PBE predicts that CrMnB (space group Fddd) has a V/N of 9 Å3/atom.

r²SCAN gives orthorhombic AsFeP (space group Pmn21) a V/N of 14 Å3/atom.

r2SCAN+rVV10 gives KBiTi2O6 (space group I4mm) a V/N of 13 Å3/atom.

r2SCAN+U gives tetragonal BaMgO6Si2 (space group P4/mmm) a V/N of 15 Å3/atom.

PBE predicts that monoclinic BaF5Lu (space group C2/c) has a V/N of 15 Å3/atom.

r2SCAN0 predicts that monoclinic B2F8LiNa (space group C2/m) has a V/N of 11 Å3/atom.

HSE06 predicts that CsK(ClO4)2 (space group R-3m) has a V/N of 18 Å3/atom.

r²SCAN gives monoclinic LiAsO3 (lithium metaarsenate) (space group C2/c) a V/N of 12 Å3/atom. In experiments on it, the volume is 11.80 Å³/atom (diffraction).

r²SCAN predicts that orthorhombic Ca3Li5MnN6 (space group Pnma) has a V/N of 11 Å3/atom.

r²SCAN gives tetragonal Gd2Pt5S8 (space group P-4m2) a V/N of 19 Å3/atom.

r²SCAN gives monoclinic Cl25K4La7 (space group Pm) a V/N of 28 Å3/atom.

r2SCAN0 predicts that cubic SrTiF6 (strontium hexafluorotitanate) (space group Fm-3m) has a V/N of 19 Å3/atom.

r²SCAN predicts that tetragonal Ge2Rh2Ru3Ti3 (space group P4/nmm) has a V/N of 14 Å3/atom.

r²SCAN gives hexagonal B2PrRu3 (space group P6/mmm) a V/N of 14 Å3/atom. Experimentally, it has a volume of 13.38 Å³/atom (diffraction).

r²SCAN gives orthorhombic K2Se3 (potassium triselenide) (space group P21212) a V/N of 31 Å3/atom. In experiments on K2Se3 (Cmc21), the volume is 30.89 Å³/atom (diffraction).

PBE gives TbPd2AgIn2 (space group P-3m1) a V/N of 20 Å3/atom.

PBEsol gives monoclinic MoO2 (molybdenum dioxide) (space group Pm) a V/N of 15 Å3/atom. Measurements on MoO2 (P21/c) find a volume of 10.96 Å³/atom (diffraction).

r2SCAN+D4 gives orthorhombic Ag2HgS2 (space group Pnnm) a V/N of 23 Å3/atom. Experiment gives Ag2HgS2 (P21/c) a volume of 20.34 Å³/atom (diffraction).

r2SCAN+U predicts that CrRuCl6 (space group P-31m) has a V/N of 26 Å3/atom.

PBEsol predicts that cubic Pt3O4 (platinum(II,IV) oxide) (space group Pm-3n) has a V/N of 12 Å3/atom.

r2SCAN+D4 gives Ge3Te2Se (space group Cm) a V/N of 27 Å3/atom.

PBE gives Cs2NaNbSn5 (space group Cmcm) a V/N of 39 Å3/atom.

r²SCAN gives Al2Cr2S5 (space group P1) a V/N of 20 Å3/atom.

r²SCAN predicts that Y2ScC4S (space group Immm) has a V/N of 15 Å3/atom.